Crystal; Symmetry; Case; Method; Remark; Result; experiment
rhombohedral La₅Fe₂B₆; R3̄m; -; r2SCAN+rVV10; -; net moment 0.0 μB/atom; -
orthorhombic Pt₂AuZn₄; Cmmm; start: PBEsol; G0W0 from PBEsol; -; "lifetime of electrons at 2 eV by G0W0 from PBEsol 9.6 fs; inelastic mean free path of electrons at 2 eV by G0W0 from PBEsol 9.2 nm; lifetime of holes at 2 eV by G0W0 from PBEsol 12.1 fs; inelastic mean free path of holes at 2 eV by G0W0 from PBEsol 4.3 nm; inelastic mean free path of electrons at 5 eV by G0W0 from PBEsol 3.13 nm"; -
cubic Sc₃TiN₄; Pm3̄m; -; r²SCAN; -; "shear modulus 183 GPa; Young's modulus 435 GPa"; -
hexagonal Ti₅Al₃C; P6₃/mcm; -; r²SCAN; -; energy of formation -0.5 eV/atom; -
rhombohedral Mg₂Pt₃O₈; R3̄m; -; r²SCAN; -; "lattice thermal conductivity along a at 300 K by the Boltzmann equation in r2SCAN 26.53 W/(m K); lattice thermal conductivity along b at 300 K by the Boltzmann equation in r2SCAN 26.53 W/(m K); lattice thermal conductivity along c at 300 K by the Boltzmann equation in r2SCAN 11.95 W/(m K); free path beyond which half of the heat is carried at 300 K by the Boltzmann equation in r2SCAN 80.0 nm; mean lattice thermal conductivity with one isotope of each element at 300 K by the Boltzmann equation in r2SCAN 21.83 W/(m K); share of the heat-carrying phonons' scattering that is by four-phonon collisions at 300 K by the Boltzmann equation in r2SCAN 5.8 %"; -
orthorhombic Pt₂Al; Pmma; -; r²SCAN; -; volume 15 Å³/atom; -
Zn2TeS; Cm; -; r²SCAN; -; volume 24 Å³/atom; -
tetragonal PbTeO₃(201) surface; P4₁; -; r²SCAN; -; surface energy 0.3 J/m2; -
orthorhombic VNiAs; Pnma; -; r²SCAN; -; volume 13 Å³/atom; -
rhombohedral FeCo(011̄5) surface; R3̄m; -; r²SCAN; -; surface energy 2.5 J/m2; -
MgHgZn2Se4; I-42m; -; HSE06; -; calculated least direct gap 1.98 eV; -
monoclinic HfTi₅C₃; C2/m; -; r²SCAN; -; bulk modulus 190 GPa; -
trigonal ZrNb₂C₃; P3̄m1; -; r²SCAN; -; energy of formation -0.8 eV/atom; -
CuCo4S8; F-43m; -; r²SCAN; -; "density 4.49 g/cm³; energy above competing phases 64 meV/atom; cohesive energy 4.00 eV/atom; states at Fermi level 0.66 per eV per atom"; -
orthorhombic CuFeGaO₄; Imma; -; r2SCAN+U; without scattering by spins; "lattice thermal conductivity along a at 300 K by the Boltzmann equation in r2SCAN+U 5.94 W/(m K); lattice thermal conductivity along b at 300 K by the Boltzmann equation in r2SCAN+U 7.41 W/(m K); lattice thermal conductivity along c at 300 K by the Boltzmann equation in r2SCAN+U 5.46 W/(m K); lattice thermal conductivity in its best direction at 300 K by the Boltzmann equation in r2SCAN+U 7.41 W/(m K); mean lattice thermal conductivity with one isotope of each element at 300 K by the Boltzmann equation in r2SCAN+U 6.29 W/(m K)"; -
BaMg2(PO4)2; R-3; -; DD-r2SCANH with spin-orbit coupling; -; calculated band gap 9.7 eV; -
triclinic InGa₂AlO₆(010) surface; P1̄; -; r²SCAN; -; surface energy 0.6 J/m2; -
tetragonal Ti₄ZnBi₂(100) surface; I4/mcm; -; r²SCAN; -; work function 3.9 eV; -
Y3Sb2Te; Immm; -; r2SCAN+rVV10; -; "shear modulus 41 GPa; Young's modulus 102 GPa"; -
tetragonal LiAlTiO₄; P4₃22; temperature: 300; r2SCAN+U+rVV10; -; "lattice thermal conductivity in its best direction at 300 K by the Boltzmann equation in r2SCAN+U 9.18 W/(m K); mean lattice thermal conductivity with one isotope of each element at 300 K by the Boltzmann equation in r2SCAN+U 8.85 W/(m K); share of the heat-carrying phonons' scattering that is by four-phonon collisions at 300 K by the Boltzmann equation in r2SCAN+U 4.7 %; free path beyond which half of the heat is carried at 300 K by the Boltzmann equation in r2SCAN+U 83.4 nm; lattice thermal conductivity along a at 300 K by the Boltzmann equation in r2SCAN+U 8.61 W/(m K); lattice thermal conductivity along b at 300 K by the Boltzmann equation in r2SCAN+U 8.61 W/(m K)"; -
rhombohedral NaBO₂; R3̄c; -; r²SCAN; -; "density 2.55 g/cm³; energy above competing phases -27 meV/atom; cohesive energy 5.67 eV/atom"; density 2.464 g/cm³ (hexagonal)
TbGaO3; Pnma; -; r2SCAN+U; -; "shear modulus 94 GPa; Young's modulus 245 GPa"; -
Tl2PdF5; P4/mmm; -; HSE06; -; "birefringence at 193 nm on HSE06's bands 0.630; refractive index at 193 nm on HSE06's bands 2.62"; -
monoclinic SrB₂S₄; P2₁/c; -; r²SCAN; -; volume 19 Å³/atom; volume 18.67 Å³/atom (diffraction)
monoclinic Y₂O₂(O₂); C2/m; -; HSE06; -; "lattice thermal conductivity along a at 300 K by the Boltzmann equation in HSE06 17.56 W/(m K); lattice thermal conductivity along b at 300 K by the Boltzmann equation in HSE06 17.82 W/(m K); lattice thermal conductivity along c at 300 K by the Boltzmann equation in HSE06 15.25 W/(m K); free path beyond which half of the heat is carried at 300 K by the Boltzmann equation in HSE06 43.2 nm; mean lattice thermal conductivity with one isotope of each element at 300 K by the Boltzmann equation in HSE06 16.94 W/(m K); share of the heat-carrying phonons' scattering that is by four-phonon collisions at 300 K by the Boltzmann equation in HSE06 3.3 %"; -
Ti5Al2Sn; I4/mmm; -; r²SCAN; -; "spin polarisation of the current, negative for the minority spin 0.00 %; lowest plasma frequency of any direction 2.08 eV; highest plasma frequency of any direction 2.89 eV; resistivity times mean free path 19.1 10⁻¹⁶ Ω m²; resistivity times mean free path, along the best axis 16.2 10⁻¹⁶ Ω m²; resistivity times mean free path, along the worst axis 29.4 10⁻¹⁶ Ω m²"; -
chalcopyrite MgSnAs₂(103) surface; I4̄2d; -; r²SCAN; -; surface energy 0.7 J/m2; -
tetragonal CuMg₄O₅(110) surface; I4/mmm; -; r²SCAN; -; surface energy 0.9 J/m2; -
tetragonal BaGe₂P₂; P4₂mc; -; HSE06; -; calculated band gap 1.2 eV; -
tetragonal ThZnAsN; P4/nmm; -; r²SCAN; -; volume 19 Å³/atom; -
triclinic MnV(P₂O₇)₂; P1; -; r2SCAN+U; -; energy of formation -2.3 eV/atom; -
Fe7Co4Ga; P-1; -; r²SCAN; -; volume 12 Å³/atom; -